Computed values

| crystal | space group | system | theory | remark | result | experiment |
|---|---|---|---|---|---|---|
| trigonal Sn2ZrS2Se4 | P3m1 | - | r2SCAN+D3(BJ) | - | computed band-gap energy 0.8 eV | - |
| GaAlS2 | P-6m2 | - | LDA | - | V/N 21 Å3/atom | - |
| monoclinic NbTaIn2O8 | P2 | +1.5% biaxial strain parallel to (010), zero out-of-plane strain | HSE06 | - | computed band-gap energy 4.8 eV | - |
| Sc2MnAuC | P4/mmm | at 4 GPa | HSE03 | not the ground state; without LO-TO splitting | highest-frequency Γ mode without LO–TO splitting 674 cm-1 | - |
| tetragonal AuScLa2 | P4mm | - | LDA | - | V/N 25 Å3/atom | - |
| cubic Li9NSe3 | Pm-3m | - | PBEsol | - | K_0 44 GPa | - |
| SrS2 | Immm | - | N12 | - | E_f -1.2 eV/atom | - |
| Na2LaTlI6 | R3 | at 3 GPa | r2SCAN | - | lattice parameter a 7.813 Å; unit-cell parameter c 21.18 Å; volumetric mass density 5.119 g/cm3; mean nearest-neighbour distance 3.054 Å; shortest center-to-vertex distance in the Na coordination polyhedron 3.006 Å; maximum first-shell bond length around sodium 3.095 Å | - |
| NbW2RuC4 | Cmm2 | - | PBEsol | - | K_0 371 GPa | - |
| KMgPCl6 | P312 | - | PBEsol0 | - | computed band-gap energy 4.8 eV | - |
| trigonal Sn2TiZrC4 | P3m1 | - | r2SCAN | - | volumetric mass density 5.689 g/cm3; mean nearest-neighbour distance 2.130 Å; lattice parameter a 3.531 Å; unit-cell parameter c 11.48 Å; average distance from the Zr site to its 4 nearest neighbors 2.181 Å | - |
| tetragonal perovskite SnTiO3 | P4mm | - | HSE06+BSE | - | n_BSE(589 nm) 2.675 | - |
| trigonal AlLaSi2 | P-3m1 | - | HSE06 | - | mean density of states in a window of roughly ±0.2 eV centred on E_F 0.255 states/eV per atom | - |
| Ti3FeRh2 | P4/mmm | - | PET-OMat-S (machine-learned potential) | - | V/N 14 Å3/atom | - |
| cubic La2SrSe4 | Fd-3m | - | HSE06 | - | computed band-gap energy 3.1 eV | - |
| rhombohedral ZnCd4STe4 | R3m | - | r2SCAN | - | computed band-gap energy 0.8 eV | - |
| trigonal Ti6As | P-31m | - | MS0 | - | mean density of states in a window of roughly ±0.2 eV centred on E_F 0.601 states/eV per atom | - |
| triclinic CaBr4 | P-1 | - | PBEsol | - | highest Γ-point phonon frequency of the simulation cell 231.8 cm-1 | - |
| trigonal GaCs2AgF6 | P-3m1 | - | ωB97X | - | computed lowest direct bandgap 10.04 eV | - |
| tetragonal PtSr3O4 | I4/mmm | - | LDA | - | electron band mass 0.76 m_e | - |
| trigonal Pd2LaBaP2 | P-3m1 | at 1.5 GPa | r2SCAN | without LO-TO splitting | highest-frequency Γ mode without LO–TO splitting 281 cm-1 | - |
| orthorhombic SnAg2STe2 | Cmc2_1 | - | PET-OMat-S (machine-learned potential) | - | V/N 31 Å3/atom | - |
| tetragonal SnZn2CaSi | I-4m2 | - | HSE06 | - | computed band-gap energy 0.0 eV | - |
| TaPtGa | F-43m | +1% uniaxial strain along [110] | r2SCAN | - | strain-induced change in total energy 1.208 meV/atom; tension-positive uniaxial stress 2.186 GPa | - |
| rhombohedral HfMgO3 | R3c | - | r2SCAN | without LO-TO splitting | highest-frequency Γ mode without LO–TO splitting 762 cm-1 | - |
| Pb4STe3 | C2/m | - | r2SCAN+rVV10 | - | E_f -0.5 eV/atom | - |
| SrAl2 | I41/amd | - | PET-MAD-S 1.6 (machine-learned potential) | - | V/N 27 Å3/atom | - |
| tetragonal AlPd2LaMg | I-4m2 | - | r2SCAN | - | phonon contribution to the basal-plane electrical resistivity at 300 K 18.14 μΩ-cm; phonon-limited electrical resistivity ρ_c at 300 K 35.03 μΩ-cm; electron-phonon coupling constant λ 0.434; 300 K electron mean free path 6.461 nm | - |
| trigonal ordered PtS1.5Te0.5 | P3m1 | +3% biaxial strain parallel to (0001), zero out-of-plane strain | HSE06+D3(BJ) | doubtful: it relaxed to a cell whose proportions differ from the given one's by over 8% | computed band-gap energy 0.0 eV | - |
| VRuTaO6 | P42nm | - | LC-ωPBE | doubtful | net magnetization 0.0 μB/atom | - |
| orthorhombic VScO4 | Cmcm | - | HSEsol | - | computed lowest direct bandgap 4.541 eV | VScO4 (I41/amd): optical gap = 3.49 eV (77 K, lowest band of the luminescence excitation spectrum) |
| tetragonal Zn3Ga4Ba | P4/mmm | - | r2SCAN+SOC | - | E_f -0.2 eV/atom | - |